PbGe₂Te₃ (P3̄m1) by DFT (PBEsol) → elastic Debye temperature 249.0 K
beta-cobalt metal by DFT (PBE) → elastic Debye temperature 512.0 K; vs experimental value: Debye temperature 410 K (cubic)
greenockite (cadmium monosulfide) by DFT (PBE) → elastic Debye temperature 218.0 K; vs experimental value: Debye temperature 215 K (wurtzite, calorimetric, low-temperature limit)
B2 CuY by DFT (PBE) → elastic Debye temperature 284.9 K; vs experimental value: CuY (Pnma): Debye temperature 260 K (calorimetric, calorimetry 2-80 K)